Computed values

Compound & Space group & Case & observed & Method & Result \\
\hline
rock-salt ZrN & Fm-3m, No. 225 & under an applied pressure of 16 GPa & ZrN (Fm-3m) at ambient pressure: volume = 11.99 Å³/atom (diffraction) & r²SCAN & average volume per atom 11.4 Å³ per atom \\
tetragonal PdAg & P4/mmm, No. 123 & constrained to the PdZn lattice & - & rVV10 & ρλ figure of merit for c-axis transport 13.08 10⁻¹⁶ Ω m² \\
tetragonal GeSi5 & I-4m2, No. 119 & - & - & GGA-PBEsol & bulk modulus 90 GPa \\
tetragonal Ru2Al3 & I4/mmm, No. 139 & - & - & GGA-PBEsol & average volume per atom 13.5 Å³ per atom \\
α-Ti & - & under an applied pressure of 9 GPa & - & r²SCAN & product of resistivity and electron mean free path in the ab plane 12.49 10⁻¹⁶ Ω m²; ρλ figure of merit for c-axis transport 9.740 10⁻¹⁶ Ω m² \\
rhombohedral CaGeO3 & R-3c, No. 167 & - & CaGeO3 (perovskite, Pnma): longitudinal speed of sound = 8.15 km/s (isotropic aggregate value), transverse speed of sound = 4.59 km/s (isotropic aggregate) & GGA-PBEsol & elastic stiffness c33 78.43 GPa; elastic stiffness c44 33.19 GPa; Poisson's ratio ν_H in the Hill approximation 0.302; polycrystalline longitudinal elastic wave velocity v_l 5.622 km/s; aggregate shear-wave velocity V_S 2.993 km/s; elastic Debye temperature θ_D 411.4 K \\
rhombohedral Ba2NH & R-3m, No. 166 & biaxially strained by +0.5% in the (0001) plane & - & GGA-PBEsol & elastic stiffness c33 53.52 GPa; elastic stiffness c44 19.73 GPa; energy difference ΔE with respect to the unstrained lattice 0.232 meV/atom; mean in-plane stress (negative in compression) 0.421 GPa; Poisson's ratio ν_H in the Hill approximation 0.253; polycrystalline longitudinal elastic wave velocity v_l 3.532 km/s \\
γ-TiAl & - & under uniaxial strain of -1.6% in the [110] direction & - & GGA-PBEsol & average volume per atom 15.7 Å³ per atom \\